First-principles data

## NbLuO4 in I41/amd, no. 141
DFT (PBEsol) results
computed direct band gap: 3.978 eV

## TaNaAs2 in R-3m, no. 166
HSE06 hybrid DFT results
computed band gap: 0.0 eV

## rock-salt CsCl in Fm-3m
DFT (PBEsol) results
computed direct band gap: 4.925 eV
experiment: CsCl (Pm-3m): band gap 8.3 eV

## Mo2NbTa in Fm-3m, no. 225, fixed TaWMo2 cell
PBE+SOC results
computed band gap: 0.0 eV

## cubic perovskite CdCsBr3
HSE06@PBE results
computed band gap: 1.8 eV
experiment: CdCsBr3 (P63/mmc): optical gap 4.1 eV (experimental value quoted from earlier work)

## Cd2CaP2 in P-3m1, no. 164, +1.2% isotropic strain within the (0001) plane
DFT (PBEsol) results
atomic volume: 22 Å³/atom
experiment: unstrained Cd2CaP2 (P-3m1): volume 22.28 Å³/atom (diffraction)

## B2 CsI
DFT (PBEsol) results
ν_VRH: 0.244
polycrystalline longitudinal sound velocity: 2.226 km s⁻¹
polycrystalline transverse sound velocity: 1.296 km s⁻¹
Debye temperature derived from elastic moduli: 119.7 K
experiment: Poisson's ratio 0.256 (CsCl type, 300 K, Hill average of measured single-crystal constants, ultrasonic pulse), longitudinal speed of sound 2.225 km/s (CsCl type, 286 K, Hill average from single-crystal constants, ultrasonic pulse), transverse speed of sound 1.276 km/s (CsCl type, 286 K, Hill average from single-crystal constants, ultrasonic pulse), Debye temperature 102 K (from measurements near half the Debye temperature)

## B2 MoW
DFT-LDA results
remark: doubtful
average vF: 6.127 10⁵ m/s

## Heusler HfPd2Al in Fm-3m
DFT-LDA results
atomic volume: 16 Å³/atom

## ZnMgO2 in R3m, no. 160, ε_[11-20] = +0.75%, uniaxial
PBEsol on HSE06 bands + spin-orbit coupling results
direction-averaged μe at room temperature: 204.5 cm²/(V s)
μn (∥ stress, 300 K): 212.7 cm²/(V s)
mean transverse electron mobility (⊥ to the loading axis, 300 K): 200.4 cm²/(V s)

## HgCa in R-3m, no. 166
PET-OMAD-S (machine-learned potential) results
isotropic shear modulus μ (Hill approximation): 22.11 GPa
Hill Young's modulus EH: 55.79 GPa
second-order elastic constant C11: 60.46 GPa
second-order elastic constant C12: 28.28 GPa
second-order elastic constant C44: 27.36 GPa
ν_VRH: 0.262

## delafossite RhAgO2 in R-3m, no. 166
DFT (PBEsol) results
lowest optical-branch frequency at the BZ center (negative for an imaginary mode): 90.27 cm⁻¹